Simulation summary

Formula, Space group, Method, Mean atomic volume [Å³/atom], experiment
wurtzite lithium bromide, #186, DFT-PBE, 25.7, LiBr (Fm-3m): volume 20.81 Å³/atom (diffraction)